First-principles data

Formula & Space group & Theory & Remark & Result & experimental value \\
\hline
Li$_{2}$CoTcO$_{4}$ & Cm, No. 8 & r²SCAN+U & - & site magnetic moment (max.) 2.55 Bohr magnetons; saturation magnetic polarisation J$_{s}$ 0.00 T & - \\
MgNiMn3O8 & Cm & DFT (PBE) & - & site magnetic moment (max.) 2.39 Bohr magnetons; saturation magnetic polarisation J$_{s}$ 0.61 T; energy by which FM order is favored over the best competing order -89 meV per magnetic atom & - \\
CsCoMnO4 & I-4 & DFT (PBE) & - & site magnetic moment (max.) 2.21 Bohr magnetons; saturation magnetic polarisation J$_{s}$ 0.09 T; absolute value of the spin polarization at E$_{F}$ 100 % & - \\
CaCu5-type YCo$_{5}$ & - & DFT (r2SCAN) & - & site magnetic moment (max.) 1.86 Bohr magnetons; saturation magnetic polarisation J$_{s}$ 1.12 T; absolute value of the spin polarization at E$_{F}$ 79 %; energy by which FM order is favored over the best competing order 72 meV per magnetic atom & ordered moment = 1.72 μB (for Co, polarized neutron diffraction), saturation magnetisation = 1.06 T (CaCu5 type, 298 K) \\
Li5Al3Mo2O10 & C2/m & r²SCAN+U & - & site magnetic moment (max.) 1.65 Bohr magnetons; saturation magnetic polarisation J$_{s}$ 0.00 T; energy by which FM order is favored over the best competing order -457 meV per magnetic atom & - \\
Ba3MnTe4Br & I4/mcm & DFT (PBE) & - & site magnetic moment (max.) 3.67 Bohr magnetons; saturation magnetic polarisation J$_{s}$ 0.14 T; absolute value of the spin polarization at E$_{F}$ 100 %; energy by which FM order is favored over the best competing order 27 meV per magnetic atom & - \\
CoUO$_{4}$ & Imma, No. 74 & r²SCAN+U & the magnetic order is undecided & site magnetic moment (max.) 2.57 Bohr magnetons; saturation magnetic polarisation J$_{s}$ 0.47 T; energy by which FM order is favored over the best competing order 0.0 meV per magnetic atom & - \\
UAu$_{2}$Bi$_{7}$ & P4/nmm, No. 129 & DFT (r2SCAN) & - & site magnetic moment (max.) 2.59 Bohr magnetons; saturation magnetic polarisation J$_{s}$ 0.00 T; absolute value of the spin polarization at E$_{F}$ 0.0 %; energy by which FM order is favored over the best competing order -7 meV per magnetic atom & - \\
Na$_{4}$Fe$_{5}$O$_{10}$ & P$\bar{1}$, No. 2 & r²SCAN+U & the magnetic order is undecided & site magnetic moment (max.) 3.99 Bohr magnetons; saturation magnetic polarisation J$_{s}$ 0.00 T; energy by which FM order is favored over the best competing order -1 meV per magnetic atom & - \\
CoCrO$_{4}$H$_{2}$ & P$\bar{3}$m1, No. 164 & r²SCAN+rVV10 & - & site magnetic moment (max.) 2.36 Bohr magnetons; saturation magnetic polarisation J$_{s}$ 0.00 T; energy by which FM order is favored over the best competing order -54 meV per magnetic atom & - \\
Li$_{2}$NiCl$_{4}$ & Cmmm, No. 65 & r²SCAN+U & - & site magnetic moment (max.) 1.68 Bohr magnetons; saturation magnetic polarisation J$_{s}$ 0.00 T; energy by which FM order is favored over the best competing order -2 meV per magnetic atom & - \\
CrTcO$_{4}$ & P2$_{1}$/c, No. 14 & r²SCAN+U & - & site magnetic moment (max.) 2.33 Bohr magnetons; saturation magnetic polarisation J$_{s}$ 0.00 T; energy by which FM order is favored over the best competing order -19 meV per magnetic atom & - \\
NbMn$_{2}$H$_{7}$ & Cc, No. 9 & DFT (r2SCAN) & - & site magnetic moment (max.) 3.18 Bohr magnetons; saturation magnetic polarisation J$_{s}$ 0.00 T; absolute value of the spin polarization at E$_{F}$ 0.0 %; energy by which FM order is favored over the best competing order -76 meV per magnetic atom & - \\
Co$_{3}$B & Pnma, No. 62 & DFT (PBE) & - & site magnetic moment (max.) 1.25 Bohr magnetons; saturation magnetic polarisation J$_{s}$ 1.11 T; absolute value of the spin polarization at E$_{F}$ 59 %; energy by which FM order is favored over the best competing order 81 meV per magnetic atom & ordered moment = 1.116 μB (for Co, saturation magnetization), net moment = 0.825 μB/atom (at a low temperature, on a bulk sample) \\
CrSeCl & P3m1, No. 156 & DFT (r2SCAN) & the magnetic order is undecided & site magnetic moment (max.) 2.95 Bohr magnetons; saturation magnetic polarisation J$_{s}$ 0.51 T; energy by which FM order is favored over the best competing order 0.0 meV per magnetic atom & - \\
CuNi4O8 & Cm & r²SCAN+U & the magnetic order is undecided & site magnetic moment (max.) 1.60 Bohr magnetons; saturation magnetic polarisation J$_{s}$ 0.09 T & - \\
SrRhF$_{8}$ & P$\bar{1}$, No. 2 & DFT (r2SCAN) & - & site magnetic moment (max.) 0.97 Bohr magnetons; saturation magnetic polarisation J$_{s}$ 0.00 T; energy by which FM order is favored over the best competing order -2 meV per magnetic atom & - \\
YbHO & F$\bar{4}$3m, No. 216 & r²SCAN+rVV10 & - & site magnetic moment (max.) 0.84 Bohr magnetons; saturation magnetic polarisation J$_{s}$ 0.00 T; energy by which FM order is favored over the best competing order -7 meV per magnetic atom & - \\
Rb$_{2}$MoSCl$_{4}$ & C2/m, No. 12 & r²SCAN+U+rVV10 & the magnetic order is undecided & site magnetic moment (max.) 1.60 Bohr magnetons; saturation magnetic polarisation J$_{s}$ 0.00 T; energy by which FM order is favored over the best competing order -1 meV per magnetic atom & - \\
CaGdI$_{5}$ & P1, No. 1 & DFT (r2SCAN) & the magnetic order is undecided & site magnetic moment (max.) 7.01 Bohr magnetons; saturation magnetic polarisation J$_{s}$ 0.20 T; energy by which FM order is favored over the best competing order 0.0 meV per magnetic atom & - \\
SrCoI$_{4}$ & I4$_{1}$/a, No. 88 & r²SCAN+U+rVV10 & - & site magnetic moment (max.) 2.61 Bohr magnetons; saturation magnetic polarisation J$_{s}$ 0.00 T; energy by which FM order is favored over the best competing order -4 meV per magnetic atom & - \\
Li$_{2}$MnTeSe & I2$_{1}$2$_{1}$2$_{1}$, No. 24 & DFT (r2SCAN) & - & site magnetic moment (max.) 4.29 Bohr magnetons; saturation magnetic polarisation J$_{s}$ 0.00 T; energy by which FM order is favored over the best competing order -74 meV per magnetic atom & - \\
Sc$_{2}$Pb & P4/nmm, No. 129 & BEEF-vdW & the magnetic order is undecided & site magnetic moment (max.) 0.07 Bohr magnetons; saturation magnetic polarisation J$_{s}$ 0.01 T; absolute value of the spin polarization at E$_{F}$ 10 %; energy by which FM order is favored over the best competing order 1 meV per magnetic atom & - \\
KNiF4 & Cmcm & r²SCAN+U & - & site magnetic moment (max.) 0.95 Bohr magnetons; saturation magnetic polarisation J$_{s}$ 0.00 T; energy by which FM order is favored over the best competing order -42.7 meV per magnetic atom & - \\
Gd$_{3}$SnB & Pm$\bar{3}$m, No. 221 & DFT (r2SCAN) & - & site magnetic moment (max.) 7.03 Bohr magnetons; saturation magnetic polarisation J$_{s}$ 0.00 T; absolute value of the spin polarization at E$_{F}$ 0.0 %; energy by which FM order is favored over the best competing order -12 meV per magnetic atom & - \\
BaLaMn2O6 & R-3 & PBE+U & - & site magnetic moment (max.) 4.01 Bohr magnetons; saturation magnetic polarisation J$_{s}$ 0.35 T; energy by which FM order is favored over the best competing order -11 meV per magnetic atom & BaLaMn2O6 (A-site ordered perovskite, tetragonal, P4/mmm): saturation moment per atom = 0.6 μB (in 5 T field, magnetization) \\
SrAcMnFeO6 & P63/mmc & r²SCAN+U & - & site magnetic moment (max.) 3.83 Bohr magnetons; saturation magnetic polarisation J$_{s}$ 0.00 T; energy by which FM order is favored over the best competing order -100 meV per magnetic atom & - \\
CuMnSe2 & Pna21 & r²SCAN+rVV10 & - & site magnetic moment (max.) 4.04 Bohr magnetons; saturation magnetic polarisation J$_{s}$ 0.53 T; absolute value of the spin polarization at E$_{F}$ 100 %; energy by which FM order is favored over the best competing order 66 meV per magnetic atom & - \\
Fe$_{2}$Be$_{3}$Ga & R$\bar{3}$m, No. 166 & DFT (r2SCAN) & - & site magnetic moment (max.) 2.70 Bohr magnetons; saturation magnetic polarisation J$_{s}$ 0.96 T; absolute value of the spin polarization at E$_{F}$ 17 %; energy by which FM order is favored over the best competing order 124 meV per magnetic atom & - \\
chalcopyrite AgFeSe2 & I-42d & DFT (r2SCAN) & - & site magnetic moment (max.) 3.45 Bohr magnetons; saturation magnetic polarisation J$_{s}$ 0.00 T; energy by which FM order is favored over the best competing order -432 meV per magnetic atom & - \\
NiGaO(AsO$_{4}$) & C2/c, No. 15 & hybrid DFT (HSE06) & - & site magnetic moment (max.) 1.72 Bohr magnetons; saturation magnetic polarisation J$_{s}$ 0.00 T; energy by which FM order is favored over the best competing order -1 meV per magnetic atom & - \\
YNp$_{2}$CN$_{2}$ & P4/nmm, No. 129 & DFT (r2SCAN) & the magnetic order is undecided & site magnetic moment (max.) 2.91 Bohr magnetons & - \\